Calculated properties

## SrCa2O3 [P-3m1]
DFT-PBEsol results
static k value: 16.9

## W2Rh [Fd-3m], on the lattice of Cr2Rh
v2-sregTM results
DOS within ~0.2 eV of EF: 0.506 states/eV per atom

## CuAuZnSiSe4 [I-4]
PET-MAD-S 1.6 (machine-learned potential) results
remark: without LO-TO splitting
highest Γ-point phonon frequency: 369 cm⁻¹

## ScZrZn2 [P4/mmm]
DFT (r2SCAN) results
ΔEf: -0.37 eV atom⁻¹

## Ti3Ge5As [C2]
DFT (r2SCAN) results
computed band-gap energy: 0.00 eV

## 1T-HfSe2 [P-3m1], -0.75% biaxial strain in the (0001) plane
r²SCAN+D3(BJ) results
strain energy: 1.421 meV per atom
avg. in-plane stress (+ = tension): -1.154 GPa

## Al3As2Sb [Imm2], biaxially strained by +1.5% in the (010) plane
hybrid DFT (HSE06) results
computed band-gap energy: 1.81 eV

## BaIrGe [P4/nmm], ε_biax = +3% in the (001) plane, all other strains zero
HLE17 results
DOS within ~0.2 eV of EF: 0.798 states/eV per atom

## Al2Ir [C2/m], constrained to the Al2Cu lattice
OFR2 results
DOS within ~0.2 eV of EF: 0.373 states/eV per atom

## TaW3 [Immm], biaxially strained by +2% in the (001) plane
rev-vdW-DF2 results
DOS within ~0.2 eV of EF: 0.383 states/eV per atom
Fermi-surface average of vF: 7.523 10⁵ m/s
strain energy: 18.08 meV per atom
avg. in-plane stress (+ = tension): 8.599 GPa

## Ge2CN4 [Aea2], constrained to the Si2CN4 lattice
DFT-PBEsol results
minimum optical phonon frequency ω_min at the Γ point (imaginary modes negative): 69.27 cm⁻¹
average electronic part of the relative permittivity: 4.121
orientationally averaged refractive index in the long-wavelength limit: 2.030

## Ca4ZnCuO6 [C2/m]
DFT-PBEsol results
remark: doubtful
hole effective mass (harmonic mean over directions): 1.970 m_e

## BaSrS2O8 [R-3]
MACE-MPA-0+D3(BJ) (machine-learned potential) results
bulk modulus: 43 GPa

## BaSr2CdTe4 [P2/m]
MACE-MPA-0 (machine-learned potential) results
volume per atom: 37.4 Å3/atom

## KBeSb [P-6m2]
DFT (r2SCAN) results
volume per atom: 27.9 Å3/atom

## MnSiAl [P42/mmc]
hybrid DFT (HSE06) results
remark: doubtful
volume per atom: 16.0 Å3/atom

## Pb5ZnS6 [P-3m1]
SevenNet-l3i5 (machine-learned potential) results
volume per atom: 25.2 Å3/atom

## Cu10SnGe [C2/m], under an applied pressure of 1.5 GPa
DFT (r2SCAN) results
volume per atom: 12.5 Å3/atom

## Mg2Pd3Sb [P-3m1], biaxially strained by +1.2% in the (0001) plane
OFR2 results
volume per atom: 16.6 Å3/atom

## CaY2Ag2Au [I4mm]
optB86b-vdW results
remark: doubtful: it includes the strain energy of another functional's geometry
ΔEf: -0.53 eV atom⁻¹

## TaNi2Si3 [P-4m2]
HISS results
minimum optical phonon frequency ω_min at the Γ point (imaginary modes negative): 135.4 cm⁻¹

## Cd3SSe2 [P3m1]
Stillinger-Weber (force field) results
minimum optical phonon frequency ω_min at the Γ point (imaginary modes negative): 37.09 cm⁻¹

## HfV2 [I4/mmm]
DFT (r2SCAN) results
ρph(300 K) in the ab plane: 40.15 μΩ cm
ρph(300 K) along c: 60.88 μΩ cm
total EPC strength λ: 0.804
electron MFP at room temperature: 2.550 nm
lab value: HfV2 (Fd-3m): resistivity = 70 μΩ cm (polycrystal, 293 K, four-probe); HfV2 (Laves phase, Fd-3m): electron–phonon coupling constant = 1

## BeMg3Se4 [I-42m]
DFT (LDA) results
me*: 0.17 m_e